First-principles data

MnP-type PtGe, -0.5% (001) biaxial strain | PBE | calculated band gap: 0.0 eV; vs lab value: unstrained PtGe (Pnma): band gap 0 eV (a metal, no gap)
Ni$_{5}$Co$_{4}$Fe$_{2}$Mn [Pmm2, #25] | LDA | density of states within about 0.4 eV of the Fermi level: 1.138 states/eV per atom | spin polarisation near the Fermi level: -23.12 % | largest spin moment on one atom: 2.666 μB
Cu2CdSnO4 [P-3m1], +0.5% biaxial strain in the (10-10) plane | PBEsol | volume: 15 Å³/atom
Ba2AgO6I [Fm-3m], at 12 GPa | PBE+D3(BJ) | volume: 14 Å³/atom
WNb$_{3}$S$_{4}$Se$_{4}$, two-dimensional crystal, in-plane uniaxial ε = +2%, ⊥ shortest lattice translation | PET-OMat-S (machine-learned potential) | energy relative to the unstrained cell: 2.764 meV/atom | uniaxial stress, positive in tension: 1.384 N/m
orthorhombic tridymite (SiO$_{2}$) [C222$_{1}$, #20], +2.4% axial strain in the [100] direction | MACE-MPA-0 (machine-learned potential) | volume: 16 Å³/atom; vs lab value: unstrained SiO2 (C2221): volume 15.08 Å³/atom (diffraction)
NiPtCoMn [Pmm2, #25] | TPSS | net magnetic moment: 1.5 μB/atom
ordered GaP$_{0.5}$As$_{0.25}$Sb$_{0.25}$ [Amm2, #38] | r2SCAN | longest distance from Sb to its first shell of neighbours: 2.574 Å
WAsBr [P-6m2], at 3 GPa | PBE+D3(BJ) | change in volume: -4.273 %
C15 ZrV2 [Fd-3m], -1.2% biaxial strain in the (001) plane | LDA+SOC | calculated band gap: 0.0 eV; vs lab value: unstrained ZrV2 (Fd-3m): band gap 0 eV (a metal, no gap)
ZnPdMg$_{4}$ [C2/m, #12], +1% axial strain in the [010] direction | revTPSS | density of states within about 0.2 eV of the Fermi level: 0.277 states/eV per atom
ordered WS$_{0.5}$Se$_{1.5}$ [P3m1, #156], -0.75% (0001) biaxial strain | PBE+D3(BJ) (remark: without LO-TO splitting) | highest zone-center phonon frequency: 415 cm-1
DyBi2O4Br [P4/mmm], on the lattice of DyBi2O4Cl | rSCAN | calculated band gap: 0.7 eV
Pb8Cd2S5Te5 [Cm] | SevenNet-0 (machine-learned potential) | formation energy: -0.5 eV/atom
Mg2SSe [P3m1] | PBEsol | volume: 24 Å³/atom
TaMo$_{2}$S$_{5}$Se, two-dimensional crystal | PBEsol | density of states within about 0.2 eV of the Fermi level: 0.340 states/eV per atom
WCoP [Pnma, #62], sheared by +3% between the [100] and [010] axes | PBE | energy relative to the unstrained cell: 4.995 meV/atom | shear stress: 4.312 GPa
NiCoSi$_{2}$ [P4/mmm, #123] | PBE | resistivity times mean free path, ρλ (in the basal plane): 8.208 10⁻¹⁶ Ω m² | resistivity times mean free path, ρλ (along c): 10.56 10⁻¹⁶ Ω m²
ordered Hg$_{0.5}$Zn$_{0.5}$S [P3m1, #156], -3.6% (0001) biaxial strain | GW (G0W0@PBE) | calculated band gap: 0.9 eV
Sn$_{3}$Ag$_{2}$Au [Fmm2, #42] | PBE (remark: doubtful) | density of states within about 0.2 eV of the Fermi level: 0.368 states/eV per atom
Ba$_{6}$GeN$_{2}$Te [P$\bar{6}$m2, #187] | PET-MAD-S 1.6 (machine-learned potential) | volume: 32 Å³/atom
MoVSe4 [P-6m2], on the lattice of MoVS4 | PBE | density of states within about 0.2 eV of the Fermi level: 0.309 states/eV per atom | spin polarisation near the Fermi level: -18.02 % | largest spin moment on one atom: 0.887 μB
PbLi$_{8}$O$_{6}$ [R$\bar{3}$, #148], at p = 2.5 GPa | r2SCAN | lattice constant a: 5.475 Å | lattice constant c: 15.49 Å | density: 4.445 g/cm³ | mean distance to the nearest neighbour: 1.913 Å | mean distance from the Pb site to its 6 nearest neighbours: 2.184 Å; vs lab value: PbLi8O6 (R-3) at ambient pressure: a = 5.543, c = 15.63 Å (diffraction)
Sr2TiRuO6 [P4/mmm] | HSE06 | net magnetic moment: 0.2 μB/atom